chalcocyanite (CuSO4) / DFT (PBEsol) / lattice constant a: 8.356 Å / c: 4.918 Å; vs measured: a = 8.39, b = 6.69, c = 4.83 Å (diffraction, on the paper's own axes)